| Compound | Space group | Theory | Volume [Å³/atom] | expt. |
|---|---|---|---|---|
| ScMnCo4Al2 | No. 123 | PBEsol | 12 | - |
| TiTc3 | No. 225 | r²SCAN | 15 | - |
| TiWMoO8 | P21 | r2SCAN+rVV10 | 12 | - |
| NaBiS2 | R-3m | r²SCAN | 24 | - |
| Ni3Rh8 | No. 12 | r²SCAN | 13 | - |
| GaAlGe2Si4Te2 | No. 166 | r2SCAN+rVV10 | 25 | - |
| hexagonal palladium monotelluride | - | r²SCAN | 22 | volume 21.17 Å³/atom (diffraction) |
| Mg2InB2 | P-6m2 | r²SCAN | 14 | - |
| LuScSbTe | No. 51 | r²SCAN | 27 | - |
| Nb3Au | No. 221 | r²SCAN | 18 | Nb3Au (Pm-3n): volume 17.73 Å³/atom (diffraction) |
| Bi2Te3 | P-3m1 | vdW-DF-cx | 35 | Bi2Te3 (R-3m): volume 33.87 Å³/atom (diffraction) |
| NaBeP | No. 187 | r2SCAN+rVV10 | 17 | - |
| Ba5Ta4O15 | No. 164 | r2SCANh | 14 | volume 14.29 Å³/atom (298 K, diffraction) |
| Ge4W3N9 | No. 187 | r²SCAN | 11 | - |
| KAg3Au2 | No. 191 | r²SCAN | 22 | - |
| barium bismuthate (BaBiO3) | No. 221 | r2SCAN+rVV10 | 17 | BaBiO3 (C2/m): volume 16.35 Å³/atom (diffraction) |
| Dy8CP6 | No. 225 | r²SCAN | 23 | - |
| CdZnSiAs2S | No. 36 | HSEsol | 22 | - |
| YScPd4SnGe | No. 123 | r²SCAN | 18 | - |
| MgSiTe3 | No. 148 | r2SCAN+rVV10 | 30 | - |
| RaPo | No. 225 | r2SCAN+rVV10 | 50 | - |
| La3BiO4 | P4/mmm | r²SCAN | 22 | - |
| LiLuMo2O8 | No. 82 | r²SCAN | 12 | - |
| PdIn | Pm-3m | r²SCAN | 17 | - |